{"formula": "PtGe", "sg": "F-43m, No. 216", "xc": "PBEsol", "remark": "without LO-TO splitting", "highest phonon wavenumber at q = 0 (without LO–TO splitting) [1/cm]": 235}
{"formula": "Hg6ZnS7", "sg": "I-4m2, No. 119", "case": "P = 2 GPa", "xc": "PET-MAD-S 1.6 (machine-learned potential)", "V/N [A^3/atom]": 24}
{"formula": "Ti3Ru2Al3", "sg": "Pmm2, No. 25", "case": "[100] axis strained uniaxially by -0.8%", "xc": "PBE", "first-shell Al bond distance (max.) [angstrom]": 3.219, "⟨ε_⊥⟩ [%]": 0.306}
{"formula": "BaSrHf2O6", "sg": "Amm2, No. 38", "case": "biaxially strained by -1% in the (001) plane", "xc": "LDA", "m_e* [m_0]": 0.44}
{"formula": "CuCrO2", "sg": "C2/m, No. 12", "case": "+2.4% uniaxial deformation along [001], cell otherwise fixed", "xc": "PBEsol", "max. atomic spin moment m_s [Bohr magnetons]": 2.663, "elastic strain energy [meV atom⁻¹]": 8.068, "axial stress under uniaxial loading (tensile positive) [GPa]": 10.45, "expt.": "CuCrO2 (R-3m): ordered moment = 2.8 μB (for Cr, give or take 0.2, the largest moment of an elliptical helix, at 5 K, by neutron diffraction, on a single crystal)"}
{"formula": "HfZr2N3", "sg": "I4/mmm, No. 139", "xc": "PBEsol", "lattice parameter a [angstrom]": 3.206, "lattice parameter c [angstrom]": 13.60, "ρ_calc [g/cm3]": 9.572, "average nearest-neighbor distance [angstrom]": 2.238, "smallest first-neighbour distance of hafnium [angstrom]": 2.208, "first-shell Hf bond distance (max.) [angstrom]": 2.267}
{"formula": "Fe6PtNi", "sg": "P4/mmm", "case": "-1.5% uniaxial strain along [110]", "xc": "SCAN", "theoretical bandgap energy [eV]": 0.0}
{"formula": "WPO5", "sg": "Pnma", "case": "-0.5% biaxial strain in the (001) plane", "xc": "PBE", "remark": "doubtful", "DOS within ~0.4 eV of E_F [states/eV per atom]": 0.361}
{"formula": "B20 FeSi", "xc": "PBEsol", "ΔH_f [eV atom⁻¹]": -0.6, "expt.": "formation enthalpy = -76.9 kJ/mol (298 K)"}
{"formula": "LaLuO3", "sg": "P3m1, No. 156", "case": "biaxially strained by -0.75% in the (0001) plane", "xc": "PBE+D3(BJ)", "elastic strain energy [meV atom⁻¹]": 1.426, "average in-plane stress (σ_xx + σ_yy)/2 (tensile > 0) [GPa]": -2.062}
{"formula": "Pb2ZnSeTe2", "sg": "P3m1, No. 156", "xc": "optB88-vdW", "m_e* [m_0]": 0.19}
{"formula": "RuCoPtNi", "sg": "Pmmm", "xc": "WC", "DOS within ~0.2 eV of E_F [states/eV per atom]": 1.573, "mean Fermi speed [10⁵ m/s]": 2.676, "spin polarisation near the Fermi level [%]": -4.73, "max. atomic spin moment m_s [Bohr magnetons]": 1.567}
{"formula": "Zr5C2N3", "sg": "C2/m, No. 12", "case": "sheared by +5.4% between the [010] and [100] axes", "xc": "PBE", "average nearest-neighbor distance [angstrom]": 2.258, "smallest first-neighbour distance of nitrogen [angstrom]": 2.248, "first-shell N bond distance (max.) [angstrom]": 2.425}
{"formula": "Na9Si4", "sg": "Cmcm, No. 63", "xc": "PET-OMat-S (machine-learned potential)", "remark": "without LO-TO splitting", "highest phonon wavenumber at q = 0 (without LO–TO splitting) [1/cm]": 405}
{"formula": "GaP", "sg": "R-3m", "case": "-1.5% biaxial strain in the (0001) plane", "xc": "GW (G₀W₀@PBE)", "theoretical smallest direct gap [eV]": 1.885, "expt.": "unstrained GaP (F-43m): smallest direct gap = 2.88 eV (0 K, optical absorption)"}
{"formula": "CaTiO3", "sg": "P4mm", "xc": "r2SCAN+rVV10+SOC", "theoretical smallest direct gap [eV]": 3.247, "expt.": "CaTiO3 (orthorhombic perovskite, Pnma): smallest direct gap = 3.5 eV (Gamma-Gamma, approximate)"}
{"formula": "HfMoO5", "sg": "C2/m, No. 12", "case": "[100] axis strained uniaxially by -2.4%", "xc": "r2SCAN", "remark": "without LO-TO splitting", "highest phonon wavenumber at q = 0 (without LO–TO splitting) [1/cm]": 986}
{"formula": "CsGaOSe", "sg": "Pmm2, No. 25", "case": "P = 0.5 GPa", "xc": "MACE-MPA-0 (machine-learned potential)", "V/N [A^3/atom]": 26}
{"formula": "demicheleite-(Cl) (BiSCl)", "sg": "Pnma", "xc": "HSE06@PBE", "theoretical bandgap energy [eV]": 2.4, "expt.": "band gap = 1.89 eV (experimental value quoted from Springer Materials)"}
{"formula": "CdHg3Te4", "sg": "P-4m2, No. 115", "xc": "Stillinger-Weber (force field)", "V/N [A^3/atom]": 34}
{"formula": "Ti6FeTeS", "sg": "P-6, No. 174", "xc": "r2SCAN", "DOS within ~0.2 eV of E_F [states/eV per atom]": 0.904}
{"formula": "BaPt2S3", "sg": "P41212, No. 92", "xc": "HSE06@PBE", "theoretical bandgap energy [eV]": 1.9}
{"formula": "GeC", "sg": "Fm-3m, No. 225", "case": "in the unit cell of SiC", "xc": "PBE", "theoretical bandgap energy [eV]": 0.0}
{"formula": "Fe3Ag2Co3Ga2", "sg": "P4mm, No. 99", "xc": "MACE-MPA-0 (machine-learned potential)", "ΔH_f [eV atom⁻¹]": 0.0}